crystal & symmetry & case & method & remark & result & experiment \\
\hline
orthorhombic manganese phosphide & Pnma, no. 62 & +1.5% uniaxial strain along [010] & PBE & - & density of states within about 0.2 eV of the Fermi level 0.507 states/eV per atom; spin polarisation near the Fermi level -51.25 %; largest spin moment on one atom 1.526 μB; energy relative to the unstrained cell 1.239 meV/atom; uniaxial stress, positive in tension 2.557 GPa & unstrained MnP (Pnma): ordered moment = 1.3 μB (for Mn) \\
Ge$_{2}$Si$_{2}$C & R3m, no. 160 & -1% biaxial strain in the (0001) plane & PBEsol & - & strain normal to the (0001) plane 0.476 % & - \\
Hf2ZrNbO8 & P-4m2 & -1.2% biaxial strain in the (001) plane & PBEsol & - & lattice constant a 3.513 Å; lattice constant c 10.25 Å; density 8.780 g/cm³; mean distance to the nearest neighbour 2.045 Å; shortest distance from Zr to its first shell of neighbours 2.059 Å; longest distance from Zr to its first shell of neighbours 2.059 Å & - \\
NbWMo$_{2}$ & Pm, no. 6 & -1.5% biaxial strain in the (001) plane & PBEsol & - & density of states within about 0.2 eV of the Fermi level 0.439 states/eV per atom & - \\
HfNbO4 & C2/m & - & LAK & doubtful & hole mass (harmonic mean over directions) 2.103 m_e & - \\
AuZnP$_{3}$ & C2/m, no. 12 & +3% uniaxial strain along [100] & PBEsol & - & longest distance from Au to its first shell of neighbours 2.328 Å; mean transverse strain -0.727 % & - \\
Ni4MnGe3 & I4/mmm & on the lattice of Ni4MnCu3 & PBE & - & magnetic moment 0.4 μB per atom & - \\
FeNiCl4 & Cmmm & - & PBEsol & - & formation energy -0.9 eV per atom & - \\
AlSb & F-43m & +1.6% biaxial strain in the (001) plane, other dimensions held & MACE-MPA-0 (machine-learned potential) & - & energy relative to the unstrained cell 5.394 meV/atom; mean in-plane stress, positive in tension 1.730 GPa & - \\
MgNiCr$_{4}$O$_{8}$ & F$\bar{4}$3m, no. 216 & - & PET-OMat-S (machine-learned potential) & without LO-TO splitting & highest zone-center phonon 649 cm⁻¹ & - \\
ordered Sn$_{0.5}$Ge$_{0.5}$Se & Pm, no. 6 & +3.6% shear strain between [001] and [010] & LDA & - & energy relative to the unstrained cell 1.355 meV/atom; shear stress 0.494 GPa & - \\
ordered Cd$_{0.5}$Mg$_{0.5}$S$_{0.75}$Te$_{0.25}$ & P3m1, no. 156 & - & optB88-vdW & - & formation energy -1.1 eV per atom & - \\
Cd3S2Se & P3m1 & at 3 GPa & GW (G0W0 from PBEsol) & - & theoretical band gap 1.4 eV & - \\
bcc vanadium & - & at 1.5 GPa & WC & - & density of states within about 0.2 eV of the Fermi level 1.696 states/eV per atom; mean Fermi velocity 4.124 10⁵ m/s & - \\
CoPt & Pm-3m & - & PBE & - & magnetic moment 1.2 μB per atom & CoPt (CuAu type, P4/mmm): saturation moment per atom = 1 μB (0 K, ordered state) \\
GST124 & R$\bar{3}$m, no. 166 & +0.5% biaxial strain in the (10-10) plane & PET-OMAD-S (machine-learned potential) & - & volume 29 Å³ per atom & - \\
beta1-trinickel silicide & - & - & MS2 & doubtful & density of states within about 0.2 eV of the Fermi level 0.497 states/eV per atom & - \\
GaAl$_{2}$B$_{3}$N$_{6}$ & Cm, no. 8 & - & SevenNet-0+D3(BJ) (machine-learned potential) & without LO-TO splitting & highest zone-center phonon 1020 cm⁻¹ & - \\
ordered Sn$_{0.375}$Si$_{0.125}$Ge$_{0.5}$ & R3, no. 146 & +2% biaxial strain in the (0001) plane, other dimensions held & PBEsol & - & theoretical band gap 0.0 eV & - \\
HfTa$_{2}$C$_{3}$ & Immm, no. 71 & +1.5% biaxial strain in the (001) plane & PBEsol & - & lattice constant a 3.224 Å; lattice constant b 4.554 Å; lattice constant c 9.448 Å; density 13.80 g/cm³; mean distance to the nearest neighbour 2.248 Å; shortest distance from Ta to its first shell of neighbours 2.242 Å & - \\
KTiSn2O6 & Amm2 & - & SevenNet-0 (machine-learned potential) & - & shear modulus (Hill average) 14.12 GPa; Young's modulus (Hill average) 38.79 GPa; Poisson's ratio (Hill average) 0.373; longitudinal speed of sound in a polycrystal 4.456 km/s; transverse speed of sound in a polycrystal 2.002 km/s; elastic Debye temperature 248.4 K & - \\
ordered SnSe$_{1.25}$Te$_{0.75}$ & P3m1, no. 156 & - & PBE+D3(BJ) & - & density 6.514 g/cm³; mean distance to the nearest neighbour 2.900 Å; lattice constant a 3.926 Å; lattice constant c 23.92 Å; mean distance from the Sn site to its 6 nearest neighbours 2.925 Å & - \\
AuAgHg$_{2}$ & Fm$\bar{3}$m, no. 225 & on the lattice of AuAgGa2 & r²SCAN & - & density of states within about 0.2 eV of the Fermi level 0.256 states/eV per atom; mean Fermi velocity 13.94 10⁵ m/s & - \\
gallium nitride & - & +1% uniaxial strain along [11-20] & LDA & - & theoretical smallest direct gap 1.688 eV & unstrained GaN (wurtzite, P63mc): band gap = 3.4 eV (optical) \\